{"compound": "In3Ga2P2Sb3", "space_group": "R3m, #160", "system": "uniaxially strained by +0.5% along [0001]", "method": "SevenNet-l3i5 (machine-learned potential)", "remark": "without LO-TO splitting", "highest zone-center phonon [cm⁻¹]": 312}
{"compound": "GaAlAsBi", "space_group": "Pmc21", "system": "on the lattice of GaAlAsSb", "method": "r²SCAN", "remark": "doubtful: the gap is so narrow that the bands may be crossed or inverted", "calculated band gap [eV]": 0.0}
{"compound": "HgInI", "space_group": "F-43m", "method": "r²SCAN", "lowest optical phonon at the zone centre (negative if imaginary) [cm⁻¹]": 35.43}
{"compound": "Ga2AlN3", "space_group": "I-4m2, #119", "system": "P = 2.5 GPa", "method": "r²SCAN", "change in volume [%]": -1.187}
{"compound": "Ba2CaB2O6", "space_group": "R-3m, #166", "method": "GGA-PBEsol", "static dielectric constant": 13}
{"compound": "In4PBi2Sb", "space_group": "P-4m2, #115", "method": "PET-OMAD-S (machine-learned potential)", "lowest optical phonon at the zone centre (negative if imaginary) [cm⁻¹]": 27.54}
{"compound": "ScGaAl2N4", "space_group": "Cmmm, #65", "system": "uniaxially strained by -1.5% along [100]", "method": "r²SCAN", "remark": "without LO-TO splitting", "highest zone-center phonon [cm⁻¹]": 769}
{"compound": "ordered Sc0.5Al0.5N", "space_group": "R3m, #160", "system": "+3% isotropic strain within the (0001) plane", "method": "DFT-LDA", "calculated smallest direct gap [eV]": 2.990}
{"compound": "CsRbH2Se2", "space_group": "P1, #1", "method": "HSE", "calculated band gap [eV]": 3.6}
{"compound": "In2Ga5N4As3", "space_group": "Cm, #8", "method": "r²SCAN", "density [g/cm³]": 6.096, "mean distance to the nearest neighbour [Å]": 2.096, "lattice constant a [Å]": 15.70, "lattice constant b [Å]": 3.604, "lattice constant c [Å]": 8.884, "β of the conventional cell [°]": 111.4}
{"compound": "V2S5 (divanadium pentasulfide)", "space_group": "P2_1/m, #11", "system": "-0.5% isotropic strain within the (001) plane", "method": "DFT-LDA", "energy relative to the unstrained cell [meV/atom]": 0.404, "mean in-plane stress, positive in tension [GPa]": -0.699}
{"compound": "HfVW2", "space_group": "F-43m, #216", "method": "WC", "volume [Å³ per atom]": 16}
{"compound": "ordered Ba2Sb0.5P0.5", "space_group": "P4/mmm, #123", "system": "using the Ba4AsP cell parameters", "method": "GGA-PBEsol", "resistivity from phonons at 300 K (in the basal plane) [μΩ cm]": 79.03, "resistivity from phonons at 300 K (along c) [μΩ cm]": 82.02, "electron-phonon coupling constant λ": 0.348, "electrons' mean free path at 300 K [nm]": 4.369}
{"compound": "foordite tin niobate", "system": "uniaxially strained by -3.6% along [100]", "method": "r²SCAN", "energy relative to the unstrained cell [meV/atom]": 7.768, "uniaxial stress, positive in tension [GPa]": -5.276}
{"compound": "LaNbO4", "space_group": "I41/a", "system": "+3% uniaxial strain along [001]", "method": "SOGGA", "energy relative to the unstrained cell [meV/atom]": 4.429, "uniaxial stress, positive in tension [GPa]": 3.661}
{"compound": "Sc3Ru2Ni", "space_group": "Cmmm, #65", "method": "PET-OMat-S (machine-learned potential)", "shear modulus (Hill average) [GPa]": 52.05, "Young's modulus (Hill average) [GPa]": 137.5, "Poisson's ratio (Hill average)": 0.321, "longitudinal speed of sound in a polycrystal [km/s]": 5.420, "transverse speed of sound in a polycrystal [km/s]": 2.784, "elastic Debye temperature [K]": 366.1}
{"compound": "wolframite-type indium vanadate", "space_group": "P2/c, #13", "system": "-1.5% isotropic strain within the (100) plane", "method": "r2SCAN+SOC", "volume [Å³ per atom]": 11, "measured": "unstrained InVO4 (Cmcm): volume = 13.53 Å³/atom (diffraction)"}
{"compound": "Rb2Li2SeTe", "space_group": "P4mm, #99", "method": "GGA-PBEsol", "formation energy [eV per atom]": -1.1}
{"compound": "3R-tungsten disulphide", "space_group": "R3m, #160", "system": "uniaxially strained by +1% along [11-20]", "method": "r2SCAN+D3(BJ)", "remark": "without LO-TO splitting", "highest zone-center phonon [cm⁻¹]": 436, "measured": "unstrained WS2 (P63/mmc): highest zone-centre phonon = 438.3 cm⁻¹ (powder, 300 K, infrared reflectance)"}
{"compound": "Zr6CdGa", "space_group": "Pm-3, #200", "method": "DFT-LDA", "calculated band gap [eV]": 0.0}
{"compound": "Zr6MnFe2Rh3", "space_group": "Cmmm, #65", "method": "MACE-MPA-0 (machine-learned potential)", "transverse speed of sound in a polycrystal [km/s]": 2.404, "elastic Debye temperature [K]": 313.4}
{"compound": "BeCd2STe2", "space_group": "P63mc", "method": "r2SCAN0", "calculated smallest direct gap [eV]": 2.094}
{"compound": "KCuCl2", "space_group": "I-42d, #122", "system": "-0.75% isotropic strain within the (001) plane", "method": "GGA-PBEsol", "remark": "without LO-TO splitting", "highest zone-center phonon [cm⁻¹]": 275}
{"compound": "Au5SiP", "space_group": "P4/mmm, #123", "method": "GGA-PBEsol", "density of states within about 0.2 eV of the Fermi level [states/eV per atom]": 0.288}